First-principles data

1. dicobalt boride (Co2B) (I4/mcm, no. 140), (100) surface plane, film thickness 9.8 Å: r2SCAN meta-GGA (remark: doubtful: it includes the strain energy of another functional's geometry) surface energy 3.36 J/m2
2. B11 TiAu (P4/nmm), Cu substituting for Au, 1 in 16: HSE06 hybrid DFT substitution energy 0.63 eV
3. β-uranium sesquinitride, (10-11) surface plane, film thickness 8.3 Å: PBEsol+SOC surface energy 1.38 J/m2
4. TiRh2 (Pnma, no. 62), (001) surface plane, film thickness 15.6 Å: HSE12s (remark: doubtful: it includes the strain energy of another functional's geometry) surface energy 2.42 J/m2
5. Mn3P, (001) film, about 9 Å thick, with V for the outermost Mn: r2SCAN meta-GGA (remark: doubtful) density of states within about 0.2 eV of the Fermi level 0.656 states/eV per atom, spin polarisation near the Fermi level -2.13 %, largest spin moment on one atom 3.263 μB
6. Sr3RhN3 (P6_3/m, no. 176), neutral native Sr interstitial, 28-atom cell, μ_i = μ_i(pure element): DFT-LDA (remark: doubtful: it includes the strain energy of another functional's geometry) formation energy 0.67 eV
7. CuAl3P2Se2 (P-4m2, no. 115), Sn dopant on a P site, 1-in-8 replacement: r2SCAN meta-GGA substitution energy 3.02 eV
8. Fe8Co5Ni3 (P4mm, no. 99), Ru dopant on a Fe site (site 8 of 8), 12.5% Ru substitution: PBEsol+SOC density of states within about 0.4 eV of the Fermi level 1.200 states/eV per atom, net spin moment of the cell 30.73 μB, largest spin moment on one atom 2.797 μB, largest orbital moment on one atom, in size 0.070 μB
9. Ba2BiTaO6 (R-3): HSE06 hybrid DFT calculated widest gap near the Fermi level 3.618 eV, calculated gap between filled and empty levels 3.618 eV [experiment: Ba2BiTaO6 (R-3): band gap = 3.2 eV (film, 40 nm, optical absorption)]
10. Pt9CuSn2 (P4/mmm, no. 123), neutral Sn vacancy, supercell of 24 atoms: r2SCAN meta-GGA mean outward shift of the defect site's first shell of neighbours -0.045 Å, largest shift of a host atom 0.094 Å
11. Pb5SnS5Te (P3m1, no. 156), neutral Sn-on-Pb antisite (site 5 of 5), supercell of 36 atoms: r²SCAN+rVV10 mean outward shift of the defect site's first shell of neighbours -0.102 Å, largest shift of a host atom 0.106 Å
12. Hf3Rh2NiInAl2 (Cm, no. 8): mBEEF density of states within about 0.4 eV of the Fermi level 0.462 states/eV per atom
13. LaZnGa3 (P21/m): DFT (PBEsol) shortest distance between two atoms 2.458 Å
14. FePt2Ni2 (R3m, no. 160), (11-20) surface plane, film thickness 9.3 Å: r2SCAN meta-GGA magnetic moment 1.10 μB/atom
15. Nb4MoS10 (R3m, no. 160), neutral S vacancy (site 1 of 10), supercell of 45 atoms: GFN1-xTB (tight binding) density of states within about 0.4 eV of the Fermi level 0.776 states/eV per atom
16. Ti3In (Pm-3m), (111) surface, 11.9 Å film: PBEsol+SOC density of states within about 0.2 eV of the Fermi level 1.588 states/eV per atom
17. LiYbCu2P2 (P-3m1, no. 164), neutral P-on-Cu antisite, supercell of 24 atoms: DFT (PBEsol) density of states within about 0.4 eV of the Fermi level 1.450 states/eV per atom
18. MgLa2 (P4/mmm), (110) surface, 10.6 Å film: HSEsol (remark: doubtful: it includes the strain energy of another functional's geometry) surface energy 0.83 J/m2
19. potassium hexafluoroiridate(V) (KIrF6) (R-3m, no. 166), (11-20) surface plane, film thickness 11.4 Å: r2SCAN meta-GGA electron affinity 7.26 eV
20. Rh4CoNi5 (C2/m, no. 12), (100) surface plane, film thickness 12.8 Å: HSE06 hybrid DFT largest spin moment on one atom 2.372 μB
21. Mg4AgIn5 (P4/mmm, no. 123), (110) surface plane, film thickness 6.8 Å: HSE03 work function 3.92 eV
22. silver tetracyanoborate (AgBC4N4) (P-43m, no. 215), Ru dopant on an Ag site, 1-in-4 replacement: OFR2 net spin moment of the cell 3 μB, largest spin moment on one atom 2.112 μB
23. VTlF2 (R-3m), (11-20) surface, 4.9 Å film: DFT (PBEsol) work function 3.44 eV
24. Ta6Nb5 (C2/m, no. 12), (100) surface plane, film thickness 5.9 Å: HISS work function 3.54 eV
25. Ag2Al2SSe3 (C2): mBJ onset of strong absorption (10 per μm) 3.786 eV, reflectance at 589 nm 17.66 %, refractive index at 589 nm 2.450, extinction coefficient at 589 nm 0.000, refractive index at 193 nm 2.430, extinction coefficient at 193 nm 1.259
26. W3MoS5Te3 (P1, no. 1), P dopant on a S site (site 4 of 5), 1-in-10 replacement: rVV10 (remark: doubtful: it relaxed to a cell whose proportions differ from the given one's by over 8%) substitution energy 1.51 eV
27. Ca4In3 (R-3, no. 148), (11-20) surface plane, film thickness 14.5 Å: DFT (PBEsol) work function 2.98 eV
28. BaMgSi (Pnma): DFT (PBEsol) lattice constant a 8.140 Å, lattice constant b 4.761 Å, lattice constant c 8.257 Å
29. NbAu2 (I4/mmm, no. 139), neutral Nb-on-Au antisite, supercell of 27 atoms: HSE06 hybrid DFT density of states within about 0.4 eV of the Fermi level 0.540 states/eV per atom
30. Y2PtAs2 (P6_3mc, no. 186): r²SCAN-L (remark: doubtful: it includes the strain energy of another functional's geometry) formation energy -1.40 eV/atom
31. chalcopyrite copper gallium diselenide, Ta dopant on a Ga site, 1-in-10 replacement: r²SCAN+D3(BJ)-ATM net spin moment of the cell 2 μB, largest spin moment on one atom 1.109 μB
32. V9S8 (P1): r2SCAN meta-GGA lattice constant a 6.421 Å, lattice constant b 6.457 Å, lattice constant c 6.505 Å